When cubic Cd2Ba [Fd-3m] is calculated with r²SCAN+rVV10, the volume is 29.6 Å³/atom.

We ran PBEsol on hexagonal ReB6 [P-6m2] and found that its volume is 8.0 Å³/atom.

When alpha-BeH2 [Ibam] is calculated with r²SCAN, the volume is 7.8 Å³/atom. In the lab, it shows a volume of 8.09 Å³/atom (diffraction).

When tetragonal ScB2 [I4_1/amd] is calculated with r²SCAN, the volume is 10.0 Å³/atom. In experiments on ScB2 (P6/mmm), the volume is 10.08 Å³/atom (diffraction).

We ran r²SCAN on monoclinic Ti7Nd4O20 [P2/c] and found that its volume is 13.0 Å³/atom.

When tetragonal ZnAs2 [I4_1/amd] is calculated with r²SCAN+rVV10, the volume is 22.4 Å³/atom. As measured, ZnAs2 (P21/c) has a volume of 23.29 Å³/atom (diffraction).

When orthorhombic Ti2AcLiO6 [Pmm2] is calculated with r²SCAN+rVV10, the volume is 12.1 Å³/atom.

We ran r²SCAN on hexagonal Be6Rh [P-6m2] and found that its volume is 8.7 Å³/atom.

When Cs2Mg4In2P3 [I4/mmm] is calculated with r²SCAN+rVV10, the volume is 29.6 Å³/atom.

We ran r²SCAN+rVV10 on tetragonal HgSrI [P4/nmm] and found that its volume is 34.2 Å³/atom.

We ran r²SCAN+rVV10 on tetragonal BiMg2RbTe [I4mm] and found that its volume is 33.8 Å³/atom.

We ran r²SCAN on orthorhombic CuSc3C4 [Immm] and found that its volume is 11.5 Å³/atom.

We ran r²SCAN on Sr2Al2SnSi [Pmm2] and found that its volume is 27.1 Å³/atom.

We ran PBEsol on monoclinic TaCu2LiO4 [C2/c] and found that its volume is 11.6 Å³/atom.

We ran r²SCAN+rVV10 on trigonal ThK2Sb2 [P-3m1] and found that its volume is 37.1 Å³/atom.

We ran r²SCAN on cubic W2Zn3Ca3O12 [Ia-3d] and found that its volume is 12.3 Å³/atom.

We ran PBEsol on hexagonal WVP2 [P6_3/mmc] and found that its volume is 13.6 Å³/atom.

When Tl4BaI6 [P4/mmm] is calculated with r²SCAN+rVV10, the volume is 39.5 Å³/atom.

When CsLiMoO4 [Pc] is calculated with r²SCAN+U, the volume is 20.7 Å³/atom.

When tetragonal BiPb2 [I4/mmm] is calculated with r²SCAN, the volume is 31.4 Å³/atom.

We ran vdW-DF-cx on trigonal SnSb [P-3m1] and found that its volume is 32.9 Å³/atom. When SnSb (Fm-3m) is measured, the volume is 28.79 Å³/atom (diffraction).

We ran r²SCAN+rVV10 on Pb2GeI2Cl4 [I4/mmm] and found that its volume is 28.0 Å³/atom.

When tetragonal NbO5P [P4mm] is calculated with r²SCAN, the volume is 12.2 Å³/atom. Experimentally, NbO5P (P4/n) has a volume of 11.97 Å³/atom (298 K, diffraction).

When cubic CoLu [Pm-3m] is calculated with LDA, the volume is 15.7 Å³/atom.